With PBEsol, we obtain for LaOF in R-3m (on the lattice of YOF) (remark: without LO-TO splitting) a top optical phonon of 541 cm-1.

Calculations on a sheet of MoS2 (+2.4% biaxial strain in its plane) with PBE (remark: without LO-TO splitting) yield a top optical phonon of 447 cm-1.

Calculations on 4H-ZnS in P63mc (-2.25% biaxial strain in the (0001) plane) with PBE+D3(BJ) (remark: without LO-TO splitting) yield a top optical phonon of 363 cm-1. Measurements on unstrained ZnS (F-43m) find a highest zone-centre phonon of 276.9 cm⁻¹ (inelastic neutron scattering at room temperature).

With LDA, we obtain for FeOCl-type TiNBr (remark: without LO-TO splitting) a top optical phonon of 671 cm-1.

With PET-OMat-S (machine-learned potential), we obtain for Co2CuAl in P4/mmm (remark: without LO-TO splitting) a top optical phonon of 318 cm-1.

Calculations on Eu3La3Ga2O10 in Fmm2 with MACE-MPA-0 (machine-learned potential) (remark: without LO-TO splitting) yield a top optical phonon of 591 cm-1.

Calculations on MgCd2SSe2 in P-3m1 with r2SCAN (remark: without LO-TO splitting) yield a top optical phonon of 290 cm-1.

With PET-MAD-S 1.6 (machine-learned potential), we obtain for hcp Ti (+1.5% biaxial strain in the (0001) plane) (remark: without LO-TO splitting) a top optical phonon of 196 cm-1.

Calculations on RuFe3Si4 in R3 (+0.5% biaxial strain in the (0001) plane) with PET-OMat-S (machine-learned potential) (remark: without LO-TO splitting) yield a top optical phonon of 457 cm-1.

With PBEsol, we obtain for Co2HfSi2 in I4/mmm (remark: without LO-TO splitting) a top optical phonon of 536 cm-1.

With PET-OMat-S (machine-learned potential), we obtain for PtNiCu2Al4 in Pmm2 (remark: without LO-TO splitting) a top optical phonon of 328 cm-1.

With PET-OMAD-S (machine-learned potential), we obtain for GaAlN2 in P3m1 (-2.4% biaxial strain in the (0001) plane) (remark: without LO-TO splitting) a top optical phonon of 710 cm-1.

Calculations on In3NPAs in P3m1 with r2SCAN (remark: without LO-TO splitting) yield a top optical phonon of 498 cm-1.

With Tersoff (force field), we obtain for SiGe in R-3m (+1% biaxial strain in the (0001) plane) (remark: without LO-TO splitting) a top optical phonon of 498 cm-1. When Si0.5Ge0.5 (diamond-type random alloy, Fd-3m) is measured, the highest zone-centre phonon is 490 cm⁻¹ (film, 300 K, Raman scattering).

Calculations on Be12Pt in I4/mmm (+0.75% uniaxial strain along [001]) with CHGNet 0.3.0 (machine-learned potential) (remark: without LO-TO splitting) yield a top optical phonon of 658 cm-1.

With PBE+D4, we obtain for In2CTe in R3m (+2% biaxial strain in the (0001) plane) (remark: without LO-TO splitting) a top optical phonon of 486 cm-1.